Simulation summary

| crystal | symmetry | system | functional | remark | result | experiment |
|---|---|---|---|---|---|---|
| V2ZnBa2O8 | P21/c, monoclinic | - | BEEF-vdW | - | E_form -2.66 eV per atom | - |
| LuLa3Se6 | Pnnm, orthorhombic | geometry: r2SCAN-rVV10 | mBJ | - | calculated direct gap Eg^dir 1.09 eV | band gap 1.26 eV (powder, diffuse reflectance) |
| Na2Ta4O11 | R-3c | on the r2SCAN structure | HSE06 | - | calculated bandgap 5.02 eV | band gap 4.3 eV (powder) |
| cubic NiSe2 | - | - | r2SCAN | - | E_form -0.33 eV per atom | formation enthalpy -26 kcal/mol, or -0.376 eV/atom (298 K) |
| Re2C | P63/mmc, hexagonal | - | vdW-DF2 | - | volume per atom 12.4 A^3/atom | - |
| Sn3Y5 | P63/mcm, hexagonal | - | LDA | - | volume per atom 26.8 A^3/atom | volume 28.03 Å³/atom (diffraction) |
| monoclinic GaTe | - | - | RPBE | it relaxed far from the starting structure; of the electrons alone, at long wavelengths | index of refraction 2.49; birefringence Δn 1.01 | - |
| Ag2Y | I4/mmm, tetragonal | - | vdW-DF2 | - | volume per atom 23.7 A^3/atom | - |
| beta-MoMgO4 | - | - | revTPSS | - | volume per atom 13.6 A^3/atom | volume 13.23 Å³/atom (293 K, diffraction) |
| rock-salt RbCl | Fm-3m | - | LAK | - | G_iso 9.53 GPa; polycrystalline elastic modulus E 24.8 GPa; ν_iso 0.301; elastic stiffness constant C11 51.2 GPa; elastic stiffness constant C12 5.6 GPa; elastic stiffness constant C13 5.6 GPa | shear modulus 7.63 GPa (rock salt, 295 K, Hill average from single-crystal stiffnesses, ultrasonic pulse), Young's modulus 19 GPa (polycrystal, 298 K), Poisson's ratio 0.268 (298.15 K), C11 36.1 GPa (cubic, 298 K), C12 6.45 GPa (300 K) |
| scheelite-type NaIO4 | - | - | HSE06+D3 | - | ε_inf 2.85 | - |
| YB4 | P4/mbm, tetragonal | - | r2SCAN | - | energy of cohesion 6.44 eV per atom | - |
| monoclinic B2S3 | P21/c, monoclinic | - | revTPSS | it relaxed far from the starting structure | calculated bandgap 2.88 eV | B2S3 (phase not stated): band gap 3.7 eV |
| EuB6 | Pm-3m | - | rev-vdW-DF2 | - | K0 158 GPa | bulk modulus 141 GPa |
| W5Si3-type Cr5Si3 | - | - | BEEF-vdW | - | E_form -0.28 eV per atom | formation enthalpy -211.3 kJ/mol, or -0.2737 eV/atom (tetragonal, 298 K) |
| MnBr2 | P-3m1, trigonal | - | BEEF-vdW | - | spin contribution to the Mn magnetic moment 4.48 Bohr magnetons | ordered moment 5 μB (trigonal, for Mn, 1.35 K) |
| greenockite (CdS) | - | geometry: r2SCAN-rVV10 | HISS | - | calculated direct gap Eg^dir 2.70 eV | band gap 2.5 eV (wurtzite) |
| C15 V2Ta | Fd-3m, cubic | - | rVV10 | - | spin contribution to the Ta magnetic moment 0.00 Bohr magnetons; spin contribution to the V magnetic moment 0.00 Bohr magnetons | - |
| senarmontite (Sb2O3) | - | - | PBEsol | - | volume per atom 16.9 A^3/atom | volume 17.17 Å³/atom (diffraction) |
| full-Heusler GaNbNi2 | - | - | BLYP | - | volume per atom 14.0 A^3/atom | - |
| orthorhombic Ru2Si3 | - | - | PET-OMATPES (a learned potential that was trained on r2SCAN), at its own relaxed structure and not DFT's | - | volume per atom 13.8 A^3/atom | volume 13.45 Å³/atom (diffraction) |
| CdLi2GeS4 | Pmn21, orthorhombic | - | r2SCAN | - | energy of cohesion 3.49 eV per atom | - |
| tetragonal Pb3O4 | - | - | LDA | - | volume per atom 17.8 A^3/atom | volume 18.20 Å³/atom (293 K, diffraction) |
| La5Si3 | I4/mcm | - | optB88-vdW | - | E_form -0.60 eV per atom | - |